First-principles data

[PBEsol] rhombohedral LaBi2FeO6 [#146] (remark: doubtful): orientationally averaged effective hole mass (harmonic average) = 2.042 m₀
[RPBE+SOC] ScInN2 [P4/mmm] (remark: doubtful: the gap is so narrow that the bands may be inverted): orientationally averaged effective hole mass (harmonic average) = 0.544 m₀
[mBJ] rhombohedral GaSc2In2N5 [#160] (remark: doubtful): orientationally averaged effective hole mass (harmonic average) = 0.550 m₀
[PBEsol] ordered W0.5Mo0.5Se2, sheet, under an in-plane biaxial strain of +1%: orientationally averaged effective hole mass (harmonic average) = 0.513 m₀, energy difference ΔE with respect to the unstrained lattice = 2.484 meV per atom, average in-plane stress (tensile positive) = 1.426 N/m
[LDA] 10H-ZnS, under biaxial strain of -1.6% in the (0001) plane: orientationally averaged effective hole mass (harmonic average) = 0.418 m₀ [measured: unstrained ZnS (phase not stated): hole mass = 0.59 m_e]
[PBEsol] tetragonal SrAgSeBr [#129]: orientationally averaged effective hole mass (harmonic average) = 0.496 m₀
[PBE] trigonal Sc2InBN4 [#156]: orientationally averaged effective hole mass (harmonic average) = 0.572 m₀
[PBE] cubic ScPb2BiO6 [#225] (remark: doubtful): orientationally averaged effective hole mass (harmonic average) = 1.631 m₀
[LDA] monoclinic Ge3Hf3N8 [#6] (remark: doubtful): orientationally averaged effective hole mass (harmonic average) = 2.465 m₀
[LAK] rhombohedral KYS2 [#166], uniaxial [11-20] strain of +1.5%, laterally clamped: orientationally averaged effective hole mass (harmonic average) = 0.669 m₀
[LDA] triclinic Hf4SO7 [#1], uniaxial strain ∥ [010]: -1% (remark: doubtful): orientationally averaged effective hole mass (harmonic average) = 1.721 m₀
[GFN1-xTB (tight binding)] SnSi4C5 [R3m], -0.5% biaxial strain in the (0001) plane: orientationally averaged effective hole mass (harmonic average) = 1.154 m₀, energy difference ΔE with respect to the unstrained lattice = 0.911 meV per atom, mean biaxial stress (tension positive) = -2.510 GPa
[WC] ZnSe, under biaxial strain of +3.6% in the (001) plane: orientationally averaged effective hole mass (harmonic average) = 0.206 m₀, energy difference ΔE with respect to the unstrained lattice = 11.19 meV per atom, mean biaxial stress (tension positive) = 2.101 GPa [measured: unstrained ZnSe (zincblende, F-43m): hole mass = 0.6 m_e (300 K)]
[PBE+D3] rhombohedral LaAl3O6 [#146] (remark: doubtful): orientationally averaged effective hole mass (harmonic average) = 1.918 m₀
[PW91] zircon (ZrSiO4), under biaxial strain of +1.5% in the (100) plane: orientationally averaged effective hole mass (harmonic average) = 2.463 m₀
[PBE+D3(BJ)] hexagonal WS2 [#194], +4.5% shear, axes [11-20] and [0001]: orientationally averaged effective hole mass (harmonic average) = 0.634 m₀, energy difference ΔE with respect to the unstrained lattice = 2.268 meV per atom, shear stress τ = 0.862 GPa [measured: WS2 (single layer, P63/mmc): hole mass = 0.4 m_e (monolayer, film, 110 K, ARPES)]
[PBE] orthorhombic CSi3O8 [#42] (remark: doubtful): orientationally averaged effective hole mass (harmonic average) = 1.520 m₀
[RPBE] wurtzite CuCl, uniaxial strain ∥ [1-100]: +1.6%: orientationally averaged effective hole mass (harmonic average) = 1.070 m₀, energy difference ΔE with respect to the unstrained lattice = 0.413 meV per atom, σ (uniaxial, tension positive) = 0.469 GPa [measured: unstrained CuCl (F-43m): hole mass = 2.01 m_e (from emission band temperature shift, exciton-electron collision emission)]
[WC] anatase TiO2, under an applied pressure of 9 GPa: orientationally averaged effective hole mass (harmonic average) = 1.361 m₀ [measured: TiO2 (anatase, I41/amd) at ambient pressure: hole mass = 0.8 m_e (298 K)]
[r2SCAN+D4] trigonal AlB3N4 [#156], under biaxial strain of +1% in the (11-20) plane: orientationally averaged effective hole mass (harmonic average) = 0.925 m₀
[LDA] Li2CdSiSe4 [I-4]: orientationally averaged effective hole mass (harmonic average) = 0.882 m₀
[PBE] orthorhombic Ca3Ti2SnO9 [#38]: orientationally averaged effective hole mass (harmonic average) = 2.551 m₀
[PBE] orthorhombic AgCdVO4 [#62], uniaxial strain ∥ [001]: -2.4%: orientationally averaged effective hole mass (harmonic average) = 1.968 m₀, energy difference ΔE with respect to the unstrained lattice = 2.063 meV per atom, σ (uniaxial, tension positive) = -1.855 GPa
[PBE] orthorhombic ZnSiO3 [#44], uniaxial strain ∥ [010]: -3%: orientationally averaged effective hole mass (harmonic average) = 0.979 m₀, energy difference ΔE with respect to the unstrained lattice = 7.361 meV per atom, σ (uniaxial, tension positive) = -8.480 GPa
[PBE] cubic SnS2 [#227], ε_biax = +2.25% in the (001) plane, all other strains zero (remark: doubtful): orientationally averaged effective hole mass (harmonic average) = 1.111 m₀
[rev-vdW-DF2] monoclinic Sn5O6 [#14], uniaxial strain ∥ [001]: +1.2%: orientationally averaged effective hole mass (harmonic average) = 0.819 m₀, energy difference ΔE with respect to the unstrained lattice = 0.433 meV per atom, σ (uniaxial, tension positive) = 0.773 GPa
[PBEsol] cubic double perovskite Ba2ScTaO6 (remark: doubtful): orientationally averaged effective hole mass (harmonic average) = 1.303 m₀
[PBEsol] monoclinic ordered Ge0.5Si0.5O2 [#9], under biaxial strain of +1.6% in the (001) plane (remark: doubtful): orientationally averaged effective hole mass (harmonic average) = 3.491 m₀
[PBEsol+D3] orthorhombic MgCdZn2O4 [#38], under biaxial strain of +1.2% in the (001) plane: orientationally averaged effective hole mass (harmonic average) = 0.516 m₀, energy difference ΔE with respect to the unstrained lattice = 2.028 meV per atom, mean biaxial stress (tension positive) = 2.049 GPa
[GLLB-SC] trigonal ordered GaTe0.25Se0.75 [#156]: orientationally averaged effective hole mass (harmonic average) = 0.195 m₀
[PBE] trigonal ZrSiC2 [#156] (remark: doubtful): orientationally averaged effective hole mass (harmonic average) = 1.196 m₀
[LDA (VWN)] antifluorite K2Se [#225] (remark: doubtful): orientationally averaged effective hole mass (harmonic average) = 2.789 m₀